We ran PBE on GeSi5N8 [R-3m] and found that its calculated electronic band gap is 2.45 eV.
When HfTi2VO8 [P2/m] is calculated with PBEsol, the calculated electronic band gap is 0.00 eV.
When VSi [Pnma] is calculated with PBEsol, the calculated electronic band gap is 0.00 eV.
We ran r2SCAN on Zr3HfO8 [Pmm2] and found that its calculated electronic band gap is 4.68 eV.
We ran PBEsol on Cs2KInI6 [Fm-3m] and found that its calculated electronic band gap is 1.28 eV.
We ran GW (G0W0 from PBE) on TaNbO5 [Pm] (at 12 GPa) and found that its calculated electronic band gap is 4.01 eV.
When In2WO6 [P42/mnm] is calculated with PBE, the calculated electronic band gap is 1.48 eV.
We ran LDA on NaLaSn2O6 [Fm-3m] (at 5 GPa) and found that its calculated electronic band gap is 2.30 eV.
We ran HSE06@PBE on magnesium silicon phosphide [Pna21] and found that its calculated electronic band gap is 2.54 eV. In the lab, MgSiP2 (chalcopyrite, I-42d) shows a band gap of 2.03 eV (298 K, pseudodirect, E perpendicular to c, photoconductivity).
We ran LDA on NbPF [Cmmm] and found that its calculated electronic band gap is 0.00 eV.
We ran LDA on CsBa2PCl2 [P-6m2] and found that its calculated electronic band gap is 1.04 eV.
When InAlO3 [P63/mmc] (+1% biaxial strain in the (0001) plane) is calculated with rSCAN, the calculated electronic band gap is 2.89 eV.
When Zr3NbTi4Si8 [Pmm2] is calculated with revPBE, the calculated electronic band gap is 0.00 eV.
When Cs2PbGeBr6 [Fm-3m] (on the lattice of Cs2PbGeCl6) is calculated with PBEsol (remark: doubtful: the gap is so narrow that the bands may be crossed or inverted), the calculated electronic band gap is 0.13 eV.
We ran PBE on Pt2GeSi [Pmn21] (+1.5% biaxial strain in the (010) plane) and found that its calculated electronic band gap is 0.00 eV.
We ran r2SCAN on Ba2BiTaO6 [Pmm2] (on the lattice of Pb2BiTaO6) and found that its calculated electronic band gap is 1.97 eV. As measured, Ba2BiTaO6 (R-3) has a band gap of 3.2 eV (film, 40 nm, optical absorption).